When the (100) surface of SrCuSeF (P4/nmm) (4.0 Å film) is calculated with N12-SX, the theoretical smallest direct gap is 1.818 eV. Experiment gives SrCuSeF (P4/nmm) an optical gap of 2.8 eV (at an unstated temperature, by optical transmission, on a film).